According to rVV10, GeIBr2 (C2/m) (at 6 GPa) has a volume of 28.6 Å³ per atom. According to PBEsol, Ti₂AgCuGa₂ (No. 187) (at 12 gigapascals) has a volume of 13.9 Å³ per atom. At the PBEsol level, NbRu₇ (No. 42) shows a volume of 13.8 Å³ per atom. According to LDA, C54 TiGe₂ (-1.5% [001] uniaxial strain) has a volume of 15.0 Å³ per atom. In the lab, unstrained TiGe2 (Fddd) shows a volume of 15.97 Å³/atom (diffraction). According to OFR2, RuCo₂Ag (No. 156) (at 6 gigapascals) has a volume of 12.5 Å³ per atom. According to r2SCAN, SiO₂ (No. 40) has a volume of 15.1 Å³ per atom. In the lab, SiO2 (P3221) shows a volume of 12.54 Å³/atom (diffraction). At the r2SCAN level, CuMgBi (No. 12) shows a volume of 24.2 Å³ per atom. At the HSE06 level, Ag₃As₁₁ (No. 8) ((001) plane strained biaxially by -1%) shows a volume of 24.9 Å³ per atom. According to optB88-vdW, SrAu₄Sb (No. 216) has a volume of 22.3 Å³ per atom. At the r2SCAN level, TaRuCoAl (No. 99) shows a volume of 13.8 Å³ per atom. At the r2SCAN+SOC level, HfNb₂Mo₃ (No. 65) shows a volume of 17.1 Å³ per atom. At the PBEsol level, Si₅C₃Ge₂ (No. 44) shows a volume of 13.3 Å³ per atom. At the HISS+SOC level, Cu₂ZnGeTe₄ (No. 82) (+2% [100] uniaxial strain) shows a volume of 27.4 Å³ per atom. At the LDA level, CsAuSe (No. 63) shows a volume of 32.9 Å³ per atom. As measured, CsAuSe (Cmcm) has a volume of 35.34 Å³/atom (diffraction). At the r2SCAN level, KAgZn₃O₄ (No. 8) shows a volume of 13.5 Å³ per atom. At the PET-OMAD-S (machine-learned potential) level, Al₂BiSbO₈ (No. 65) shows a volume of 10.8 Å³ per atom. According to PBEsol, CdZn3Se3Te (Cm) (-1.5% uniaxial strain along [001]) has a volume of 24.9 Å³ per atom. At the LDA level, Na₂PtS₂ (No. 36) shows a volume of 19.0 Å³ per atom. According to AM05, cubic Laves phase NbCr₂ (-1.6% [001] uniaxial strain) has a volume of 13.4 Å³ per atom. In experiments on unstrained NbCr2 (Fd-3m), the volume is 14.13 Å³/atom (diffraction). According to PET-OMat-S+D3(BJ) (machine-learned potential), TlOCl (No. 59) has a volume of 21.4 Å³ per atom. According to PET-OMat-S (machine-learned potential), Cu3PO4 (P-43m) has a volume of 11.6 Å³ per atom. At the r2SCAN+rVV10 level, Ag₃NO₃S (No. 161) shows a volume of 13.7 Å³ per atom. Experimentally, Ag3NO3S (P213) has a volume of 15.58 Å³/atom (diffraction). According to r2SCAN+D4, Cd₃N₂ (No. 12) has a volume of 15.0 Å³ per atom. According to SevenNet-0 (machine-learned potential), SrMnRuAs₂ (No. 22) (remark: not the ground state) has a volume of 19.7 Å³ per atom.